## Cd1 O3 Si1 (#14)
HSEsol results
V/N: 12 A^3/atom
lab value: volume 12.62 Å³/atom (293 K, diffraction)

## P2 S6 Zn2 (#12)
r²SCAN+rVV10 results
V/N: 20 A^3/atom